Calculated properties

Within vdW-DF-cx, tetragonal Ta3Se2 (I4/mmm, tetragonal) is found to have a ρ_calc of 12.24 g/cm^3, a formation energy with respect to competing phases of 30 meV per atom and an electronic DOS g(E_F) of 0.42 per eV per atom. Within r²SCAN+U, Cu11V6O26 (P-1) is found to have a max. atomic moment of 0.71 Bohr magnetons, a magnetisation μ_0M of 0.00 T and an energy change from FM to the most stable non-FM ordering of -9 meV per magnetic atom. chalcopyrite AlCuS2 was studied in r²SCAN, where its r2SCAN electronic dielectric constant equals 5.91. Cu3MgFe2O8 (C2/m) was studied in r²SCAN+U, where its B_0 equals 71 GPa. orthorhombic Ti2SrO5 (Cmcm, orthorhombic) was studied in r²SCAN, where its net magnetic moment μ equals 0.0 μB/atom. Within r²SCAN, at 300 K with vibrations, trigonal Zn2CaN2 (P-3m1, trigonal) is found to have a vibrationally corrected r²SCAN volume at 300 K of 12.43 Å³/atom. Within r²SCAN+rVV10, orthorhombic GaMgAgTe3 (C2221, orthorhombic) (temperature: 300) is found to have a phonon thermal conductivity along the c axis at 300 K from r2SCAN Boltzmann transport calculations of 1.94 W/mK. Within r²SCAN, tetragonal AlLiO2 (P41212, tetragonal) is found to have a lattice thermal conductivity κ_a at 300 K from r2SCAN BTE calculations of 17.24 W/mK, a κ_ph(300 K) parallel to b from the Peierls–Boltzmann equation at the r²SCAN level of 17.24 W/mK, a phonon thermal conductivity along the c axis at 300 K from r2SCAN Boltzmann transport calculations of 21.61 W/mK, a phonon mean free path at 50% cumulative lattice thermal conductivity at 300 K (BTE, r2SCAN) of 75.4 nm, a mean κ_lat at 300 K with no phonon–isotope scattering (r2SCAN phonon BTE) of 18.87 W/mK and a relative weight of four-phonon processes in the scattering of heat-conducting phonons at 300 K (r2SCAN Boltzmann transport) of 5.0 %. When AlLiO2 (P41212) is measured, the thermal conductivity is 13.5 W/(m K) (300 K, experimental value quoted from Ortiz et al.). Within r²SCAN, HgPb4 (I4/m) is found to have a net magnetic moment μ of 0.0 μB/atom. Within HSE, PbSnO4 (I-4) (remark: relaxed again to a c axis 15% longer than its try's) is found to have a maximum phonon frequency ω_max at Γ (HSE06, no NAC) of 792 cm^-1, a HSE06 I_IR of the most intense line of 1761 km/mol per formula unit, a volume-normalized sum of all IR mode intensities calculated with HSE06 of 27.24 km/mol per Å³, a HSE06-calculated ratio of the strongest infrared line's strength to the summed strength of all lines of 45 % and a HSE06 frequency of the most intense IR mode of 717 cm^-1. Within r²SCAN+rVV10, monoclinic ZnCd2Hg2Se5 (C2, monoclinic) is found to have a ρ_calc of 6.61 g/cm^3, a formation energy with respect to competing phases of 16 meV per atom and a cohesive energy per atom of 2.48 eV atom⁻¹. tetragonal Hf4N3 (I4/mmm, tetragonal) was studied in r²SCAN, where its B_0 equals 237 GPa.